SnSe (tin monoselenide) [No. 194]
functional: PET-OMat-S (machine-learned potential)
remark: without LO-TO splitting
ω_max(Γ): 145 1/cm

Ag6InSn [No. 123]
functional: DFT (PBEsol)
remark: without LO-TO splitting
ω_max(Γ): 154 1/cm

Ca6BiPbN2 [No. 225]
functional: DFT (r2SCAN)
remark: without LO-TO splitting
ω_max(Γ): 393 1/cm

ScGaN2 [No. 166]
functional: DFT (PBE)
remark: without LO-TO splitting
ω_max(Γ): 620 1/cm

HfTa3C4 [Pm-3m]
functional: RPBE
remark: without LO-TO splitting
ω_max(Γ): 638 1/cm

Cu2ZnGeTe4 [I-42m], +3% uniaxial strain along [001]
functional: DFT (PBEsol)
remark: without LO-TO splitting
ω_max(Γ): 219 1/cm

ThSn3 [No. 221], lattice fixed to that of ThRh3
functional: DFT (PBEsol)
remark: without LO-TO splitting
ω_max(Γ): 296 1/cm

matlockite-type BaFI
functional: DFT (r2SCAN)
remark: without LO-TO splitting
ω_max(Γ): 248 1/cm

KLaWO4 [No. 107]
functional: MACE-MPA-0 (machine-learned potential)
remark: without LO-TO splitting
ω_max(Γ): 582 1/cm

ZrO2 (zirconium dioxide) [No. 137], biaxial ε_∥ = +1.2%, (001) plane
functional: rigid-ion Morse (force field)
remark: doubtful; without LO-TO splitting
ω_max(Γ): 720 1/cm
experiment: unstrained ZrO2 (tetragonal, P42/nmc): highest zone-centre phonon 648 cm⁻¹ (powder, Raman spectroscopy)

Cr3Si-type Nb3Pt, at 6 GPa
functional: DFT (PBEsol)
remark: without LO-TO splitting
ω_max(Γ): 286 1/cm

AgPbAs [No. 131], at 3 GPa
functional: DFT (PBEsol)
remark: without LO-TO splitting
ω_max(Γ): 294 1/cm

Al3PAs2 [No. 44], at 3 GPa
functional: DFT (PBEsol)
remark: without LO-TO splitting
ω_max(Γ): 438 1/cm

KNbS3 [No. 160]
functional: DFT (PBE)
remark: without LO-TO splitting
ω_max(Γ): 383 1/cm

MnSe [P63/mmc]
functional: DFT (PBEsol)
remark: without LO-TO splitting
ω_max(Γ): 194 1/cm

BaSc2SnO6 [No. 155]
functional: PET-OMat-S (machine-learned potential)
remark: without LO-TO splitting
ω_max(Γ): 710 1/cm

HfZrMo4 [No. 216], at 15 GPa
functional: MACE-MPA-0 (machine-learned potential)
remark: without LO-TO splitting
ω_max(Γ): 294 1/cm

K5AgSe3 [No. 189]
functional: DFT (PBEsol)
remark: without LO-TO splitting
ω_max(Γ): 174 1/cm

B2 CoAl [Pm-3m], at 15 GPa
functional: revPBE
remark: without LO-TO splitting
ω_max(Γ): 377 1/cm

dhcp aluminum
functional: DFT (PBEsol)
remark: without LO-TO splitting
ω_max(Γ): 322 1/cm

ZrNiSi4 [No. 166]
functional: PET-OMat-S (machine-learned potential)
remark: without LO-TO splitting
ω_max(Γ): 396 1/cm

GeTe (germanium monotelluride) [No. 225], lattice fixed to that of MnTe
functional: SevenNet-l3i5 (machine-learned potential)
remark: without LO-TO splitting
ω_max(Γ): 59 1/cm
experiment: unstrained GeTe (rhombohedral, R3m): highest zone-centre phonon 123 cm⁻¹ (A1 mode, Raman)

Ge2SeTe [No. 123], at 0.5 GPa
functional: DFT (PBEsol)
remark: without LO-TO splitting
ω_max(Γ): 107 1/cm

Co4GeSi3 [No. 146], uniaxial [0001] strain of +1.5%
functional: GFN1-xTB (tight binding)
remark: without LO-TO splitting
ω_max(Γ): 411 1/cm